First-principles data

SCC-DFTB (tight binding) predicts that open-framework Si (Si24) ((001)-plane biaxial strain: -1.5%) (remark: without LO-TO splitting) has an ω_max(Γ) of 536 cm^-1. When unstrained Si (diamond, Fd-3m) is measured, the highest zone-centre phonon is 521 cm⁻¹ (Raman scattering).
rSCAN gives gamma-P3N5 a cell volume per atom of 9.3 Å^3/atom. As measured, it has a volume of 9.25 Å³/atom (diffraction).
DFT (LDA) predicts that rhombohedral Al2Tl2SO3 [R-3m] has a calculated min. direct gap of 1.625 eV.
DFT-PBE gives orthorhombic Cu3AsS4 [Pmn21] ((001)-plane biaxial strain: -1.6%) an elastic strain energy of 4.757 meV atom⁻¹ and a mean in-plane stress (negative in compression) of -2.477 GPa.
DFT-HSE06 gives a 2D sheet of CdGeI4 a calculated band gap of 2.81 eV.
PET-OMAD-S (machine-learned potential) gives orthorhombic TiSi2 [Immm] a cell volume per atom of 13.8 Å^3/atom. In experiments on TiSi2 (Fddd), the volume is 14.14 Å³/atom (diffraction).
DFT-PBEsol gives orthorhombic Si2N2O [Cmc21] ((001)-plane biaxial strain: -0.8%) an average electron effective mass of 0.46 m₀.
PBE+D3(BJ) predicts that monoclinic ZrI4 [P2/c] has an I-site bond distance averaged over the first neighbor shell of 2.874 Å.
DFT (LDA) gives rhombohedral SnZnO3 [R3m] ((0001) biaxial strain, ε_∥ = +2.4%, ε_⊥ = 0) (remark: without LO-TO splitting) an ω_max(Γ) of 556 cm^-1.
PET-OMat-S (machine-learned potential) gives wurtzite InN a VRH shear modulus G of 55.64 GPa, a polycrystalline Young's modulus (Hill) of 144.4 GPa, a single-crystal elastic constant C11 of 198.5 GPa, a single-crystal elastic constant C12 of 84.20 GPa, a single-crystal elastic constant C13 of 76.81 GPa and a single-crystal elastic constant C33 of 198.6 GPa. In experiments on InN (P63mc), the C12 is 104 GPa (wurtzite, 300 K). In experiments on InN (P63mc), the C11 is 225 GPa (film, grazing-incidence inelastic x-ray scattering), the C13 is 108 GPa (film, grazing-incidence inelastic x-ray scattering) and the C33 is 265 GPa (film, grazing-incidence inelastic x-ray scattering).
DFT-PBE predicts that B33 ZrCu has an E_form of -0.13 eV atom⁻¹.
SevenNet-0 (machine-learned potential) gives TaWRh3Co3 [P-4m2] a cell volume per atom of 13.5 Å^3/atom.
PET-MAD-S 1.6 (machine-learned potential) gives LaPt2Si [R-3m] (-1% uniaxial strain along [11-20]) an elastic strain energy of 0.978 meV atom⁻¹ and an applied uniaxial stress (σ > 0 for tension) of -1.593 GPa.
DFT-PBE gives tetragonal Al4Rh [I4/m] an electronic DOS in a window of about ±0.2 eV centered on the Fermi energy of 0.350 states/eV per atom.
GW (G0W0@PBEsol) gives γ-CuBr (sphalerite-type input structure) a calculated band gap of 1.27 eV. In the lab, it shows a band gap of 2.94 eV (298 K).
GW (G0W0@PBE) predicts that tetragonal Ga3InAs4 [P-4m2] has a calculated min. direct gap of 0.848 eV. When In0.25Ga0.75As (alloy, F-43m) is measured, the band gap is 1.18 eV (film, strained on GaAs, optical measurement).
WC gives fcc Rh (at a pressure of 10 GPa) a cell volume per atom of 13.2 Å^3/atom. Experimentally, Rh (Fm-3m) at ambient pressure has a volume of 13.75 Å³/atom (diffraction).
DFT-PBE gives hexagonal Sn2CuAu [P-6m2] ((0001)-plane biaxial strain: -0.8%) an a-axis length of 4.275 Å, a unit cell dimension c of 10.78 Å, a density of 9.692 g/cc, an avg. NN distance r_NN of 2.687 Å, a minimum first-shell distance around Cu of 2.494 Å and a largest Cu–ligand distance in the first coordination shell of 2.765 Å.
PET-OMAD-S (machine-learned potential) predicts that monoclinic Al5Cu6 [C2/c] (remark: without LO-TO splitting) has an ω_max(Γ) of 351 cm^-1.
PET-MAD-S 1.6 (machine-learned potential) predicts that WAs [P63mc] has an E_form of 0.49 eV atom⁻¹.
DFT-PBEsol predicts that tetragonal NiCoW2 [P4/mmm] (remark: not the ground state) has a cell volume per atom of 13.0 Å^3/atom.
r²SCAN+rVV10 gives trigonal Pt2SnS6 [P-3m1] a cell volume per atom of 20.1 Å^3/atom.
DFT-PBE predicts that double perovskite AgCs2SbBr6 has an average electron effective mass of 0.27 m₀.
PET-OMAD-S (machine-learned potential) gives YSc2BN4 [I-4m2] an E_form of -0.97 eV atom⁻¹.
DFT-PBEsol gives β-Mo2N ((001)-plane biaxial strain: +1.2%) an electronic DOS in a window of about ±0.2 eV centered on the Fermi energy of 0.679 states/eV per atom, an elastic strain energy of 5.585 meV atom⁻¹ and a mean in-plane stress (negative in compression) of 6.208 GPa.
RPBE predicts that cubic SiIn [Fm-3m] has an electronic density of states at the Fermi level N(E_F) of 0.514 states/eV per atom and an avg. Fermi velocity v_F of 11.98 10⁵ m/s.
DFT-PBEsol predicts that monoclinic Ta2YLaO8 [C2] ((001)-plane biaxial strain: +1.5%) has a calculated band gap of 4.09 eV.
DFT (LDA) predicts that MgZn3S2Se2 [P3m1] has a calculated min. direct gap of 1.566 eV.
DFT (LDA) gives monoclinic ZrBr4 [P2/c] ((001)-plane biaxial strain: -1.5%) (remark: doubtful) a hole eff. mass (directional harmonic avg.) of 0.888 m₀.
DFT-r2SCAN gives NiCuAl5 [Cm] a calculated band gap of 0.00 eV.
DFT-PBE gives a 2D sheet of AlGaMnTe4 an electronic DOS in a window of about ±0.2 eV centered on the Fermi energy of 0.296 states/eV per atom, a spin polarization near the Fermi level of 26.93 % and a largest on-site spin moment of 4.041 μB.
HSE06@PBE predicts that cubic BiBa2SbO6 has a calculated min. direct gap of 4.002 eV.